* Ca$_{2}$PdAl$_{3}$ intermetallic (#194), (10$\bar{1}$0)-oriented surface, d$_{slab}$ = 4.8 Å: r2SCAN work function 3.14 eV
* Zr5P2Se4 (C2/m): HSE06+D3(BJ) density of states within about 0.4 eV of the Fermi level 0.257 states/eV per atom
* ordered Al$_{0.25}$In$_{0.5}$Ga$_{0.25}$N (#82): LDA volume 12.7 Å³/atom
* FeO$_{8}$RbS$_{2}$ (#147), fluorine at the oxygen position (FO) (4-fold site), sublattice concentration 1/24: r²SCAN+rVV10 (remark: not the ground state) calculated widest gap near the Fermi level 1.913 eV, calculated gap between filled and empty levels 0.000 eV
* ordered Zn$_{0.5}$Hg$_{0.5}$In$_{4}$Sb$_{4}$Se (#8): r2SCAN (remark: doubtful: it includes the strain energy of another functional's geometry) energy of mixing from HgIn4Sb4Se and ZnIn4Sb4Se in the R3m structure -4.234 meV/atom
* PtAg (Pmmn), Pb substituting for Ag, 1 in 16: PBEsol lattice constant a 2.799 Å, lattice constant b 4.727 Å, lattice constant c 4.832 Å, mean distance from the doped site to its 14 nearest neighbours 2.990 Å, change in volume per atom 1.293 %
* Pd$_{2}$Sn intermetallic (#189): BEEF-vdW density of states within about 0.4 eV of the Fermi level 0.307 states/eV per atom
* FeIr4Zn, (110) film, about 8 Å thick, with Os for the outermost Fe: BEEF-vdW density of states within about 0.2 eV of the Fermi level 1.076 states/eV per atom, spin polarisation near the Fermi level -4.13 %, largest spin moment on one atom 2.159 μB
* CaZnIn$_{4}$ intermetallic (#63), (110)-oriented surface, d$_{slab}$ = 13.0 Å: HSE06 work function 3.61 eV
* zirconium cobalt boride (Zr$_{2}$Co$_{6}$B) (#225): r²SCAN+rVV10 density of states within about 0.4 eV of the Fermi level 0.392 states/eV per atom, spin polarisation near the Fermi level -54.22 %, largest spin moment on one atom 0.724 μB
* NbAu$_{2}$ intermetallic (#191), (11$\bar{2}$0)-oriented surface, d$_{slab}$ = 4.6 Å: HISS (remark: doubtful) work function 4.95 eV
* Sr$_{5}$Pd$_{2}$Ag intermetallic (#69), neutral strontium interstitial (Sr$_\text{i}$), 32-atom supercell: MGGAC density of states within about 0.4 eV of the Fermi level 0.625 states/eV per atom
* Hf$_{3}$Zr$_{3}$In intermetallic (#176), neutral hafnium monovacancy (VHf), 28-atom supercell: MS-PBEl density of states within about 0.4 eV of the Fermi level 1.013 states/eV per atom
* Co$_{2}$GePSr (#107), lead at the germanium position (PbGe), sublattice concentration 1/5: PBEsol density of states within about 0.4 eV of the Fermi level 0.615 states/eV per atom
* Ca2In (Pnma), (010) surface, 5.3 Å film: PBEsol density of states within about 0.2 eV of the Fermi level 0.783 states/eV per atom
* palladium thallium selenide (Pd$_{3}$Tl$_{2}$Se$_{2}$) (#166): r2SCAN lattice constant a 5.848 Å, lattice constant c 15.09 Å, density 9.874 g/cm³, mean distance to the nearest neighbour 2.609 Å, mean distance from Se to its 3 nearest neighbours 2.461 Å [measured: a = 5.774, c = 14.781 Å (diffraction)]
* Y3AlN (Cmcm), (110) surface, 13.6 Å film: PBEsol calculated band gap 0.00 eV
* yttrium indium selenide (YInSe$_{3}$) (#161): HSE06 lattice constant a 7.080 Å, lattice constant c 18.87 Å
* Nb2CuSi2 (Immm), (100) surface, 12.8 Å film: BEEF-vdW (remark: doubtful: it includes the strain energy of another functional's geometry) surface energy 2.40 J/m2
* Zr$_{2}$CuZn$_{6}$ intermetallic (#164), (10$\bar{1}$0)-oriented surface, d$_{slab}$ = 9.3 Å: r2SCAN mean distance to the nearest neighbour 2.511 Å, distance between the film's outermost nuclei 7.684 Å, shortest distance between two atoms 2.370 Å
* lanthanum platinum palladium phosphide (La$_{2}$PtPdP$_{2}$) (#38): PBEsol calculated band gap 0.00 eV
* Mg3CdZn4O8 (P3m1), neutral O vacancy (site 3 of 8), 48-atom cell: r²SCAN+rVV10 calculated widest gap near the Fermi level 1.456 eV, calculated gap between filled and empty levels 1.456 eV
* zircon-type bismuth vanadate, indium at the bismuth position (In$_\text{Bi}$), sublattice concentration 1/8: WC substitution energy 0.15 eV
* ordered LiBa$_{0.5}$Sr$_{0.5}$Sb (#164): PBEsol formation energy -0.97 eV/atom